Calculated properties

| crystal | theory | formation energy [eV per atom] | experiment |
|---|---|---|---|
| farringtonite (Mg$_3$O$_8$P$_2$) | GGA-PBE | -2.62 | formation enthalpy -3780 kJ/mol (powder, 298 K, tabulated thermochemical value) |